When orthorhombic PtSi (Pnma) is calculated with GGA-PBE, the cell volume per atom is 15.4 Å3/atom. Measurements on it find a volume of 14.79 Å³/atom (diffraction).
When orthorhombic MoFe2B4 (Immm) (-0.75% uniaxial strain parallel to [001]) is calculated with GGA-PBEsol, the cell volume per atom is 8.1 Å3/atom. In the lab, unstrained MoFe2B4 (Immm) shows a volume of 8.47 Å³/atom (diffraction).
We ran GGA-PBE on monoclinic Bi4AsO4Br (C2/m) and found that its cell volume per atom is 20.1 Å3/atom.
We ran vdW-DF-cx on trigonal ordered MoS1.5Se0.5 (P3m1) and found that its cell volume per atom is 18.2 Å3/atom.
When monoclinic CoAu2Cu (C2/m) (under 3 GPa pressure) is calculated with EAM (force field), the cell volume per atom is 14.1 Å3/atom.
When rhombohedral ordered Cs0.5K0.5Cl (R-3m) is calculated with MS2, the cell volume per atom is 36.6 Å3/atom.
When Sr3HfTi2O9 (P-3m1) (+1.5% biaxial strain in the (0001) plane) is calculated with GGA-PBEsol, the cell volume per atom is 12.7 Å3/atom.
When rock-salt PbTe (Fm-3m) is calculated with r²SCAN+rVV10, the cell volume per atom is 34.2 Å3/atom. Experimentally, it has a volume of 33.73 Å³/atom (diffraction).
When Al3PAs2 (P3m1) (at 3 GPa) is calculated with r²SCAN+D3(BJ), the cell volume per atom is 21.1 Å3/atom.
We ran GGA-PBEsol on monoclinic Nb4TaVC2N4 (Cm) (+1% uniaxial strain parallel to [100]) and found that its cell volume per atom is 10.5 Å3/atom.
When hexagonal CuFe (P-6m2) (-2% (10-10) biaxial strain) is calculated with MACE-MPA-0 (machine-learned potential), the cell volume per atom is 11.7 Å3/atom.
We ran GGA-PBEsol on CaCu5-type LaNi5 and found that its cell volume per atom is 13.7 Å3/atom. Experiment gives it a volume of 14.42 Å³/atom (diffraction).
When Zr4S5Se3 (Pm) is calculated with GFN1-xTB (tight binding) (remark: doubtful: it relaxed to a cell whose proportions differ from the given one's by over 8%), the cell volume per atom is 22.8 Å3/atom.
We ran LDA on In6N2As3Sb (P3m1) (-3% uniaxial strain along [11-20]) and found that its cell volume per atom is 23.6 Å3/atom.
When monoclinic YScGa2O6 (P21/c) (-1% (001) biaxial strain) is calculated with GGA-PBEsol, the cell volume per atom is 11.5 Å3/atom.
When CsCl-type IrAl (under 3 GPa pressure) is calculated with revTPSS, the cell volume per atom is 13.2 Å3/atom.